Formula  Space group  experimental value  Functional  Result
B2CNi2Th  I4/mmm  -  DFT (r2SCAN)  ρλ product along the least favorable axis 12.0 ×10⁻¹⁶ Ω m²
CaSn3Te4  I4/mmm  -  r2SCAN+rVV10  average Bader volume of Ca 15.0 Å^3; average Bader volume of Sn 25.8 Å^3; average Bader volume of Te 40.8 Å^3
CuAu2Br6  P21/c  -  r2SCAN+rVV10  density of states at the Fermi level with spin-orbit coupling 0.07 per eV per atom
Co5Ga4Mo  P4/mmm  -  DFT (r2SCAN)  average Bader volume of Mo 14.3 Å^3; average Bader volume of Co 12.0 Å^3; average Bader volume of Ga 11.5 Å^3
O7Se3Tl2  P-1  -  DFT (r2SCAN)  average Bader volume of Tl 32.1 Å^3; average Bader volume of Se 16.8 Å^3; average Bader volume of O 15.8 Å^3
Mn5O8  C2/m  -  r2SCAN+U shifted to the HSE06 gap  long-wavelength index of refraction 2.23; high-frequency relative permittivity 4.97; real refractive index (589 nm) 2.35; static electronic birefringence 0.328; Δn at 589 nm 0.377; photon energy hν at the 1 per micron onset of direct absorption 3.10 eV
Ge2PdPtTi2  Pm  -  DFT (r2SCAN)  ΔE_hull 33 meV per atom; cohesion energy 5.31 eV per atom; ρ 8.63 g/cm^3; spin-orbit-corrected formation energy per atom -0.821 eV per atom
IO6SrY  P-31c  -  r2SCAN + SOC  spin-splitting energy ΔE (VB) 0.00 meV; k-linear spin-splitting coefficient of the valence band 0.00 eV Å; conduction-band spin splitting 0.00 meV; spin-splitting coefficient α_CB 0.00 eV Å
NiRhTe4  P2/m  -  r2SCAN+rVV10  lightness (L*) 82; CIELAB a* 0.00; CIELAB b* 3; chroma (C*_ab) 3
CaMn(HAsO4)2·2H2O  P-1  -  r2SCAN+U+rVV10 shifted to the HSE06 gap  refractive index n at 49° from [010] (λ = 589 nm) 1.66; refractive index (589 nm, 26° from c) 1.67; RI at 589 nm (vibration direction 42° from a) 1.68
Mo2NiO8Tl  P-3m1  -  r2SCAN+U  electron effective mass in the ab plane 14 m₀; m_e* along c 2.8 m₀
MgO3Zn2  P-3m1  MgO3Zn2 (alloy, P63mc): band gap 3.99 eV (film, optical transmission)  hybrid DFT (HSE06)  theoretical smallest valence-to-conduction band separation at the same k-point 3.76 eV; theoretical SOC-corrected band gap 3.75 eV
Hf4ZnInN2  P-6m2  -  DFT (r2SCAN)  nearest-neighbour bond length d(Hf–N) 2.23 Å; nearest-neighbour bond length d(Hf–Zn) 2.88 Å; nearest-neighbour bond length d(Hf–In) 3.08 Å
AuCo2Ta2  P4/mbm  -  DFT (r2SCAN)  bulk modulus B 213 GPa
Pt4Sn3Sr2Zr  P-4m2  -  DFT (r2SCAN)  reflectance at 450 nm 44 %; reflectance at 550 nm 50 %; reflectance at 633 nm 45 %; reflectance at 650 nm 46 %
C16H15N3S2  P-1  -  r2SCAN+rVV10  ΔE_hull 234 meV per atom; cohesion energy 4.94 eV per atom; ρ 1.43 g/cm^3
Ca3Ge2Ir2  Pbcm  -  DFT (r2SCAN)  nearest-neighbour bond length d(Ir–Ge) 2.49 Å; nearest-neighbour bond length d(Ca–Ir) 2.94 Å; nearest-neighbour bond length d(Ca–Ge) 2.98 Å
KS2Sc  R-3m  -  DFT (r2SCAN)  energy separation between the two highest valence bands 0.00 eV
Ag5Al6  Cm  -  DFT (r2SCAN)  V/N 16.4 A^3/atom
Cl9Cs3Mn2Sr  P-3m1  -  r2SCAN+U+rVV10 shifted to the HSE06 gap  long-wavelength index of refraction 1.72; high-frequency relative permittivity 2.95; real refractive index (589 nm) 1.74; static electronic birefringence 0.000; Δn at 589 nm 0.000; V_d 44
BaMgPd2Zn2  P-3m1  -  DFT (r2SCAN)  interband imaginary permittivity ε″ at 0.5 eV 50; interband imaginary permittivity ε″ at 0.75 eV 37; interband imaginary permittivity ε″ at 1 eV 29; interband imaginary permittivity ε″ at 1.25 eV 21; interband imaginary permittivity ε″ at 1.5 eV 18; interband imaginary permittivity ε″ at 2 eV 10
MgMnO12V5  P1  -  r2SCAN+U  local magnetic moment on Mn 4.10 Bohr magnetons
Br8Ca2MgSr  P2/m  -  r2SCAN+rVV10  Ca quadrupolar coupling constant C_Q (absolute value) 0.467 MHz; highest ν_NQR(Ca) 0.094 MHz; electric field gradient V_zz at Mg 0.60 ×10²¹ V/m²; Mg quadrupolar asymmetry parameter η_Q 0.10; Mg quadrupolar coupling constant C_Q (absolute value) 2.87 MHz; highest ν_NQR(Mg) 0.859 MHz
Ga3Li3Rh2  R3m  -  DFT (r2SCAN)  density of electronic states at ε_F 0.34 per eV per atom